Computed values

V5S8 (C2/m) / DFT-r2SCAN / density of states within about 0.4 eV of the Fermi level: 0.496 states/eV per atom / spin polarisation near the Fermi level: 17.54 % / largest spin moment on one atom: 1.701 μB; vs measured: ordered moment = 1.5 μB (for V, neutron diffraction)
Pd2AsTe (P-6m2, No. 187) / DFT-PBEsol / density of states within about 0.2 eV of the Fermi level: 0.533 states/eV per atom
Mo2SSe2Te, Sb_Te defect in a sheet, with 25% antimony / DFT (LDA) (remark: doubtful) / work function: 5.37 eV
AlIn4PAs4 (I-4m2, No. 119) / DFT-r2SCAN / lattice constant a: 4.224 Å / lattice constant c: 29.93 Å
ZnTa2Ti2 (Fmmm, No. 69), (100) slab, slab thickness = 3.5 Å / r²SCAN+SOC (remark: doubtful) / density of states within about 0.2 eV of the Fermi level: 1.299 states/eV per atom
InCu4Sb (F-43m, No. 216), Ge_Sb defect, substituted fraction x = 1/4 / DFT (LDA) / theoretical gap between filled and empty levels: 0.000 eV
MoTiW2S8 (P3m1, No. 156), Bi_Mo defect, substituted fraction x = 1/4 / DFT (LDA) / density of states within about 0.4 eV of the Fermi level: 0.248 states/eV per atom
ZnNaRbS2 (C2/c, No. 15) / SOGGA / formation energy: -0.97 eV/atom
RbCrC2O6 (R-3), Ge substituting for C, 1 in 8 / GW (G₀W₀@HSE06) / theoretical widest gap near the Fermi level: 5.858 eV / theoretical gap between filled and empty levels: 5.858 eV
Zn7CdS6Se2 (P3m1, No. 156), neutral V_Zn defect (site 4 of 7), cell size N_atoms = 48 / DFT-PBEsol (remark: doubtful: the moment doesn't fit the electron count, so bands are partly filled on this k-mesh) / net spin moment of the cell: 0.725 μB / largest spin moment on one atom: 0.077 μB
V2OF4 (P-1, No. 2), neutral O_i defect, 28-atom supercell, referenced to the pure elements / r²SCAN+D3(BJ) / formation energy: -0.17 eV
Ca3BPO3 (P63/mmc), As substituting for P, 1 in 6 / DFT-HSE06 / theoretical widest gap near the Fermi level: 3.247 eV / theoretical gap between filled and empty levels: 3.247 eV